Within rigid-ion Morse (force field), MgZr2O5 (space group Cmcm, no. 63) (remark: without LO-TO splitting) is found to have a highest zone-center phonon of 899 cm⁻¹. Within PBE+D3, CaMg2Sb2 (space group P-3m1, no. 164) (ε_[1-100] = +1.2%, uniaxial) (remark: doubtful: the cell isn't fully relaxed) is found to have a volume of 28.7 Å³ per atom. In the lab, unstrained CaMg2Sb2 (P-3m1) shows a volume of 28.51 Å³/atom (diffraction). Within CHGNet 0.3.0+D3(BJ) (machine-learned potential), Sb2Te3 (space group R-3m, no. 166) (external pressure of 6 GPa) (remark: doubtful: it relaxed to a cell whose proportions differ from the given one's by over 8%) is found to have a volume of 28.4 Å³ per atom. Experiment gives Sb2Te3 (R-3m) at ambient pressure a volume of 31.24 Å³/atom (diffraction). Within PBEsol, HgZnSnSe2S2 (space group C2, no. 5) is found to have a computed band gap of 0.81 eV. Within vdW-DF-C09, a sheet of InSe (+4.8% biaxial strain in its plane) is found to have an energy relative to the unstrained cell of 32.34 meV/atom and a mean in-plane stress, positive in tension of 2.759 N/m. Within SevenNet-l3i5 (machine-learned potential), KLaSn2O6 (space group P4/mmm, no. 123) is found to have a shear modulus (Hill average) of 81.37 GPa, a Young's modulus (Hill average) of 206.0 GPa, an elastic constant C11 of 268.1 GPa, an elastic constant C12 of 76.53 GPa, an elastic constant C13 of 87.81 GPa and an elastic constant C33 of 280.0 GPa. Within PBE+D3(BJ)-ATM, rutile TiO2 (space group P42/mnm, no. 136) (uniaxial [001] strain of -2.4%, laterally clamped) is found to have a lowest optical phonon at the zone centre (negative if imaginary) of 101.6 cm⁻¹, a mean electronic relative permittivity of 7.696 and a long-wavelength refractive index (mean over directions) of 2.774. When unstrained TiO2 (rutile, P42/mnm) is measured, the electronic permittivity is 7.37 (weighted mean over directions) and the refractive index is 2.8. SnPtS4 (space group C2/m) (-1.5% biaxial strain in the (001) plane) was studied in PBE+D3(BJ), where its longest distance from S to its first shell of neighbours equals 2.578 Å and its strain normal to the (001) plane equals 0.880 %. GeSi5C6 (space group P3m1, no. 156) was studied in PBEsol, where its volume equals 10.6 Å³ per atom. Within rigid-ion Morse (force field), Sr2ZrSnO6 (space group I4/m, no. 87) is found to have a volume of 13.7 Å³ per atom. Within SevenNet-0 (machine-learned potential), MnPb3Se2Te2 (space group Pm, no. 6) (remark: not the ground state) is found to have a volume of 31.8 Å³ per atom. NbPS (space group Immm, no. 71) was studied in PBEsol, where its lattice constant a equals 3.396 Å, its lattice constant b equals 4.684 Å, its lattice constant c equals 11.89 Å, its density equals 5.476 g/cm³, its mean distance to the nearest neighbour equals 2.448 Å and its shortest distance from P to its first shell of neighbours equals 2.223 Å. In the lab, it shows a = 3.438, b = 4.725, c = 11.88 Å (diffraction, on the paper's own axes) and a density of 5.29 g/cm³ (powder). Within HSE06@PBE, a free-standing 2D crystal of Bi4Te3Se3 (ε_biax = +0.75% in plane) is found to have an electron affinity of 4.71 eV. Within PET-OMat-S (machine-learned potential), Al3PAs2 (space group Imm2, no. 44) is found to have a lowest optical phonon at the zone centre (negative if imaginary) of 94.06 cm⁻¹. ScAlN2 (space group R-3m, no. 166) was studied in LDA, where its volume equals 9.5 Å³ per atom. Ga3AlAs4 (space group Cm, no. 8) was studied in PBEsol, where its shortest distance from Ga to its first shell of neighbours equals 2.449 Å and its longest distance from Ga to its first shell of neighbours equals 2.454 Å. InGaNSb (space group R3m, no. 160) (+2% biaxial strain in (0001), no Poisson relaxation) was studied in PBE (remark: doubtful), where its mean Fermi velocity equals 4.392 10⁵ m/s and its energy relative to the unstrained cell equals 7.283 meV/atom. Within HSE06, ScPb2NbO6 (space group Amm2) is found to have a computed band gap of 3.89 eV. In experiments on ScPb2NbO6 (alloy, Pm-3m), the band gap is 3.2 eV (optical absorption edge). Within PBE, Sr2MgWSe6 (space group I4/m, no. 87) (remark: doubtful: it includes the strain energy of another functional's geometry) is found to have a formation energy of -0.98 eV per atom. InAuSb2 (space group P3m1, no. 156) was studied in PET-MAD-S 1.6 (machine-learned potential), where its formation energy equals 0.03 eV per atom. Within PBEsol, AlGaAs2 (space group P4/mmm) is found to have an elastic constant C13 of 48.74 GPa, an elastic constant C33 of 159.3 GPa, an elastic constant C44 of 8.57 GPa and a Poisson's ratio (Hill average) of 0.380. Within MACE-MPA-0+D3(BJ) (machine-learned potential), CSi3O8 (space group P3m1) is found to have a formation energy of -2.34 eV per atom. Within PBEsol, Sr2SnTiO6 (space group Amm2, no. 38) is found to have a formation energy of -2.69 eV per atom. Within MACE-MPA-0 (machine-learned potential), HfZr2SnS8 (space group I-4, no. 82) is found to have an elastic constant C11 of 141.8 GPa, an elastic constant C12 of 79.96 GPa, an elastic constant C13 of 62.30 GPa, an elastic constant C33 of 149.1 GPa and an elastic constant C44 of -3.47 GPa.